Simulation summary

| compound | space group | case | theory | real part of the complex refractive index at 589 nm | birefringence Δn at 589 nm | experiment |
|---|---|---|---|---|---|---|
| BiTeCl | P6_3mc | gap: HSE06, wavelength: 589, thickness: 500 | r2SCAN+D4 with independent particles and HSE06's gap, at 589 nm | 3.46 | 0.545 | - |
| ordered In0.2Al0.8P | R3m | gap: HSE06, wavelength: 589, thickness: 500 | r2SCAN with independent particles and HSE06's gap, at 589 nm | 2.96 | 0.035 | - |
| ordered Ca2CdAs0.5P1.5 | Cm | gap: HSE06, wavelength: 589, thickness: 500 | r2SCAN with independent particles and HSE06's gap, at 589 nm | 3.49 | 0.268 | - |
| KLi2TaO4 | Ama2 | gap: HSE06, wavelength: 589, thickness: 500 | r2SCAN with independent particles and HSE06's gap, at 589 nm | 1.73 | 0.013 | - |
| Cu3PS4 | Pmn2_1 | gap: HSE06, wavelength: 589, thickness: 500 | r2SCAN with independent particles and HSE06's gap, at 589 nm | 3.06 | 0.038 | - |
| Mg2ZnP2 | P-3m1 | gap: HSE06, wavelength: 589, thickness: 500 | r2SCAN with independent particles and HSE06's gap, at 589 nm | 3.41 | 0.176 | - |
| BaPb(CO3)2 | Pm | gap: HSE06, wavelength: 589, thickness: 500 | r2SCAN+rVV10 with independent particles and HSE06's gap, at 589 nm | 1.87 | 0.212 | - |
| NaMgFeF6 | P-31c | gap: HSE06, wavelength: 589, thickness: 500 | r2SCAN+U with independent particles and HSE06's gap, at 589 nm | 1.48 | 0.012 | - |
| Eu2SiO4 | C2/m | gap: HSE06, wavelength: 589, thickness: 500 | r2SCAN with independent particles and HSE06's gap, at 589 nm | 2.15 | 0.152 | Eu2SiO4 (P21/c): refractive index 1.886 (at 589 nm, least principal value, 295 K, interference microscopy on immersed wedges) |
| CsFeO2 | Fd-3m | gap: HSE06, wavelength: 589, thickness: 500 | r2SCAN+U with independent particles and HSE06's gap, at 589 nm | 1.92 | 0.000 | - |